Cs5GeP3 (Pnma): theory against experiment

Volume
- experiment: 37.21 Å³/atom (diffraction)
- calculated, r²SCAN+rVV10: 36.33 Å³/atom